## Mg3S2Se [P-6m2]
PET-MAD-S 1.6 (machine-learned potential) results
heat of formation: -1.53 eV per atom

## ordered Hf₀.₂₅Zr₀.₇₅N [C2/m, #12]
SevenNet-0 (machine-learned potential) results
heat of formation: -1.73 eV per atom

## CrO [P4₂/mmc, #131]
DFT (PBEsol) results
volume per atom: 10.8 Å^3/atom

## Hf₂Ti₂N₃ [R3m, #160]
DFT (PBEsol) results
calculated band gap E_g: 0.00 eV

## InAlAsP [P3m1, #156]
MACE-MPA-0 (machine-learned potential) results
remark: without LO-TO splitting
highest optical phonon frequency at Γ: 393 cm-1

## Si3GeSn2 [Imm2], +2% uniaxial strain along [010]
PET-OMat-S (machine-learned potential) results
volume per atom: 26.0 Å^3/atom

## Zn6STe5 [P-4m2]
PET-MAD-S 1.6 (machine-learned potential) results
bulk modulus: 50 GPa

## MgAgZnSn [F-43m, #216]
SevenNet-l3i5 (machine-learned potential) results
volume per atom: 20.3 Å^3/atom

## Ni₅Au₃ [I4/mmm, #139], -3% biaxial strain in the (110) plane
DFT (PBE) results
out-of-plane strain ε_⊥ for the (110) orientation: 3.744 %

## B3 AlP, -2% biaxial strain in the (001) plane
PBE+D3 results
average electronic part of the relative permittivity: 8.114
long-wavelength index of refraction (isotropic average): 2.849
n_e − n_o: 0.038
experimental value: unstrained AlP (F-43m): electronic permittivity 7.54, refractive index 3.03 (near the band-gap wavelength)

## ordered Cd₀.₂₅Hg₀.₇₅S [P3m1, #156]
Stillinger-Weber (force field) results
volume per atom: 25.1 Å^3/atom

## KLaTi₂O₆ [P4/mmm, #123]
DFT (r2SCAN) results
D_calc: 5.133 g/cc
average nearest-neighbour interatomic distance: 2.101 Å
lattice constant a: 3.906 Å
cell parameter along the c axis: 7.840 Å
mean distance d_avg of the 6 nearest atoms from the Ti site: 1.963 Å

## sulvanite Cu₃TaS₄
DFT (PBE) results
lowest optical phonon frequency at Γ (imaginary shown as negative): 82.75 cm-1
average electronic part of the relative permittivity: 6.035
long-wavelength index of refraction (isotropic average): 2.457
n_e − n_o: 0.000
experimental value: Cu3TaS4 (P-43m): refractive index 2.45 (film, at 477 nm, optical interference fringes)

## Li₂MnV₃O₈ [R3m, #160], on the lattice of Li2MnNb3O8
DFT (PBEsol) results
maximum local spin moment: 4.241 Bohr magnetons

## HfZr2V2N5 [R-3m]
DFT (PBE) results
DOS within ~0.2 eV of E_F: 0.507 states/eV per atom

## GeSb2Te4 [I-4m2], at 0.5 GPa
DFT (r2SCAN) results
volume per atom: 31.4 Å^3/atom